{"compound": "monoclinic Zn3Mg3S2Se4", "space_group": "#8", "system": "[010] axis strained uniaxially by +2%", "method": "MACE-MPA-0 (machine-learned potential)", "volume [Å³/atom]": 24.4}
{"compound": "rhombohedral Sn3Ni2Cu4Sb3", "space_group": "#155", "method": "DFT-r2SCAN", "volume [Å³/atom]": 18.2}
{"compound": "cubic Ga2Al", "space_group": "#227", "method": "DFT-PBEsol", "volume [Å³/atom]": 18.0}
{"compound": "BaSrGe", "space_group": "F-43m", "method": "MS2", "volume [Å³/atom]": 40.3}
{"compound": "Li4H2O2BrCl", "space_group": "Pm", "method": "PBEsol+D3(BJ)", "volume [Å³/atom]": 11.2}
{"compound": "tetragonal ordered Ga0.5Al0.5P", "space_group": "#115", "system": "-1.6% (110) biaxial strain", "method": "GFN1-xTB (tight binding)", "volume [Å³/atom]": 21.6}
{"compound": "monoclinic Cu2Pd", "space_group": "#12", "system": "P = 8 GPa", "method": "r2SCAN+D3(BJ)", "volume [Å³/atom]": 11.9}
{"compound": "CsCl-type InRh", "system": "-1.6% (110) biaxial strain", "observed": "unstrained InRh (Pm-3m): volume = 16.32 Å³/atom (diffraction)", "method": "SCAN", "volume [Å³/atom]": 16.0}
{"compound": "cubic CdRb2F6", "space_group": "#225", "method": "PET-MAD-S 1.6 (machine-learned potential)", "volume [Å³/atom]": 17.9}
{"compound": "orthorhombic BiAsS3", "space_group": "#31", "method": "rVV10", "volume [Å³/atom]": 24.9}
{"compound": "infinite-layer CuSrO2", "system": "+1.6% (001) biaxial strain", "method": "DFT (LDA)", "volume [Å³/atom]": 12.7}
{"compound": "trigonal WInAlO6", "space_group": "#149", "method": "DFT-HSE06", "volume [Å³/atom]": 10.4}
{"compound": "TlBiTe2", "space_group": "R3m", "method": "PET-OMat-S (machine-learned potential)", "volume [Å³/atom]": 36.8}
{"compound": "rhombohedral PbGa2BaO6", "space_group": "#148", "method": "HISS", "volume [Å³/atom]": 15.2}
{"compound": "FeCo2Rh", "space_group": "I-4m2", "system": "at 4 GPa", "method": "DFT-PBEsol", "volume [Å³/atom]": 11.2}
{"compound": "orthorhombic SrRa3Se4", "space_group": "#65", "method": "DFT-PBEsol", "volume [Å³/atom]": 36.3}